Simulation summary

DFT (LDA) gives ZnGeSi₂N₄ (I4̄, #82) a DOS near E_F (about ±0.2 eV) of 0.087 states/eV per atom.
DFT-PBEsol predicts that Cu₃PS₄ (Pm, #6) (+0.8% (001) biaxial strain) has a volume of 17.1 Å^3/atom. As measured, unstrained Cu3PS4 (Pmn21) has a volume of 17.52 Å³/atom (diffraction).
PBE+D3(BJ) predicts that CrO₃ (Ama2, #40) (+1.6% (010) biaxial strain) has a cell parameter a of 5.841 Å, a length of lattice vector b of 8.339 Å, a c-axis length of 4.859 Å, a density of 2.807 g/cm3, an average nearest-neighbor distance ⟨d_NN⟩ of 1.627 Å and a shortest Cr–neighbor distance in the first coordination shell of 1.581 Å. In the lab, CrO3 (oC16, Ama2) shows a = 5.74 Å (on the paper's own axes). In the lab, unstrained CrO3 (orthorhombic, Ama2) shows a density of 2.82 g/cm³ (X-ray).
DFT (LDA) predicts that K₂MnS₂ (Ibam, #72) has a m_e* of 3.75 mₑ.
PBEsol+D3 predicts that CaBeO₄ (P2₁/c, #14) has a calculated bandgap energy of 2.16 eV.
AM05 gives Hf₃CN₂ (C2/m, #12) (-2% (001) biaxial strain) a volume of 11.3 Å^3/atom.
PBE0@PBE predicts that GeSi15 (Amm2) (+1.5% biaxial strain in the (010) plane) has a calculated bandgap energy of 1.71 eV.
DFT-PBE predicts that paraelectric SnPS₃ (+0.75% (001) biaxial strain) has an elastic strain energy of 0.228 meV per atom and an average of the two in-plane principal stresses (tension taken as positive) of 0.242 GPa.
LAK gives bcc Ta a K_0 of 194 GPa. Experimentally, it has a bulk modulus of 200 GPa (bcc).
DFT-PBEsol predicts that Nb₂SnO₆ (P3̄m1, #164) (at 6 gigapascals) has a calculated minimum direct band gap of 1.036 eV.
SCAN gives W₂CTa (R3̄m, #166) a DOS near E_F (about ±0.2 eV) of 0.570 states/eV per atom and a Fermi-surface average of v_F of 4.098 10⁵ m/s.
PET-MAD-S 1.6 (machine-learned potential) predicts that BaCdF₄ (R3̄m, #166) has a G_H of 12.87 GPa, a Hill Young's modulus E_H of 36.55 GPa, an elastic constant C11 of 84.72 GPa, an elastic constant C12 of 76.36 GPa, an elastic constant C13 of 61.08 GPa and an elastic constant C33 of 125.0 GPa.
DFT-PBE gives Fe7Co (P2/m) (-0.8% biaxial strain in the (100) plane) a DOS near E_F (about ±0.2 eV) of 0.816 states/eV per atom, a spin polarization ratio near the Fermi energy of 29.81 %, a largest local spin magnetic moment μ_spin of 2.444 μ_B, an elastic strain energy of 1.748 meV per atom and an average of the two in-plane principal stresses (tension taken as positive) of -2.708 GPa.
AM05 gives VMnZn₆ (P4/mmm, #123) (-2.4% (001) biaxial strain) (remark: doubtful) a DOS near E_F (about ±0.2 eV) of 0.427 states/eV per atom, a spin polarization ratio near the Fermi energy of 3.99 % and a largest local spin magnetic moment μ_spin of 2.323 μ_B.
PBE+U gives Li4Co3TeO8 (R-3m) an enthalpy of formation of -1.78 eV/atom.
DFT-PBE gives Ta₃Zr₂NbN₃ (Cm, #8) (+1% (001) biaxial strain) a DOS near E_F (about ±0.2 eV) of 0.341 states/eV per atom.
DFT-PBEsol gives Pb₂ZrTiO₆ (Fm3̄m, #225) a hole conductivity effective mass (directional harmonic mean) of 0.430 mₑ.
DFT-PBE predicts that ZrMoN₂ (P6̄m2, #187) has a DOS near E_F (about ±0.2 eV) of 0.254 states/eV per atom.
SevenNet-l3i5+D3(BJ) (machine-learned potential) gives HfPbSi2N4O2 (P1) a volume of 14.2 Å^3/atom.
DFT-PBEsol predicts that CO2 (C2) (-3% biaxial strain in the (001) plane) has an elastic strain energy of 16.11 meV per atom and an average of the two in-plane principal stresses (tension taken as positive) of -9.046 GPa.
DFT (LDA) predicts that ordered PtGe₀.₃₇₅Si₀.₆₂₅ (Pm, #6) (strained +4.5% in shear between [010] and [100]) has a DOS near E_F (about ±0.4 eV) of 0.255 states/eV per atom, an elastic strain energy of 5.738 meV per atom and a shear stress of 2.721 GPa.
PBE+U gives GdAuCu₄Zn (Pnma, #62) a volume of 15.7 Å^3/atom.
GFN1-xTB (tight binding) predicts that rhombohedral WS₂ has a volume of 16.9 Å^3/atom. In the lab, it shows a volume of 17.74 Å³/atom (diffraction).
DFT-PBEsol predicts that CuPt-ordered InGaSb2 (R3m) has a volume of 32.1 Å^3/atom.